Calculations on cubic Se (space group Pm-3m) with GGA-PBE yield a volume per atom of 23 Å3/atom. Experimentally, Se (P21/c) has a volume of 28.47 Å³/atom (173 K, diffraction).

Calculations on AcTh2PS4 (space group P212121) with r2SCAN+rVV10 yield a magnetic moment of 0.0 μB per atom.

Calculations on Ba2La6O11 (space group R-3m) with r2SCAN+rVV10 yield an enthalpy of formation of -3.5 eV atom⁻¹.

With r2SCAN+rVV10, we obtain for tetragonal As₆Ba₃Mn₉Sb₂ (space group I-4m2) a largest site-resolved magnetic moment of 4.29 Bohr magnetons, a spontaneous magnetization of 0.12 T and an energy advantage of parallel spin alignment over the best alternative arrangement of -372 meV per magnetic atom.

With r²SCAN, we obtain for tetragonal Mn₂O₅Ra₂ (space group I4/mmm) a largest site-resolved magnetic moment of 3.01 Bohr magnetons, a spontaneous magnetization of 0.00 T and an energy advantage of parallel spin alignment over the best alternative arrangement of -51 meV per magnetic atom.

Calculations on triclinic CoF₆K₂Pd (space group P-1) (element: Pd) with PBEsol+U+V yield an average linear-response Hubbard U of 5.67 eV, a metal–ligand Hubbard ⟨V⟩ (LR) of 1.34 eV and a d-orbital contribution to the valence band maximum from PBEsol+U+V of 40 %.

With r2SCAN+rVV10, we obtain for tetragonal NbOS (space group P4/nmm) an enthalpy of formation of -1.8 eV atom⁻¹.

Calculations on CsUVO6 (space group P21/c) with r²SCAN yield a calculated Eg^dir of 2.43 eV.

With HSEsol, we obtain for orthorhombic AuBeCsS₂ (space group Fmmm) a volume per atom of 24 Å3/atom.

With GGA-PBE, we obtain for monoclinic K₃LiO₆Pd₂ (space group C2/m) a magnetic moment of 0.0 μB per atom.

Calculations on monoclinic Co₂Na₇O₆Rb (space group C2/m) with r²SCAN yield a calculated Eg^dir of 1.21 eV.

With GGA-PBE, we obtain for orthorhombic Ag₂BaSe₄Sn (space group I222) an enthalpy of formation of -0.7 eV atom⁻¹.